Calculated properties

| Formula | Symmetry | Case | Functional | Result | measured |
|---|---|---|---|---|---|
| epsilon-dititanium nitride | - | -3% strain applied along the [001] axis | PET-OMat-S (machine-learned potential) | average volume per atom 12.3 Å³/atom | unstrained Ti2N (P42/mnm): volume = 12.37 Å³/atom (diffraction) |
| SrZnSSe | R3m | - | r2SCAN | m<sub>e</sub>* 0.19 m₀ | - |
| Sb<sub>2</sub>Se<sub>2</sub>Te | R-3m, No. 166 | - | HSE06+D3 | cell length a 4.090 Å; c-axis length 29.69 Å; ρ 6.128 g/cm^3; nearest-neighbor distance averaged over all atoms 2.856 Å; shortest Te–neighbor distance in the first coordination shell 3.127 Å; largest Te–ligand distance in the first coordination shell 3.127 Å | a = 4.105 Å (tetradymite type) |
| Ti<sub>6</sub>CO<sub>2</sub> | P-31m, No. 162 | - | r2SCAN | elastic constant C<sub>33</sub> 342.2 GPa; elastic constant C<sub>44</sub> 60.03 GPa; Poisson's ratio from the Hill-averaged bulk and shear moduli 0.319; speed of sound (longitudinal, polycrystalline) 7.846 km/s; isotropic aggregate V<sub>S</sub> 4.049 km/s; θ<sub>D</sub> from elastic constants 583.6 K | - |
| ordered In<sub>0.4</sub>Ga<sub>0.6</sub>P | Cm, No. 8 | -2.4% strain applied along the [010] axis | HSE06 | strain energy 5.259 meV/atom; uniaxial tensile stress (negative in compression) -3.094 GPa | - |
| RuGe | P6/mmm | on the lattice of FeGe | LDA | magnetization M 0.00 Bohr magnetons per atom | - |
| TaCoSi | F-43m, No. 216 | - | PBEsol | bulk modulus 221 GPa | - |
| SiCl<sub>3</sub> | R-3, No. 148 | - | r2SCAN+rVV10 | reciprocal of the direction-averaged inverse hole effective mass 2.512 m₀ | - |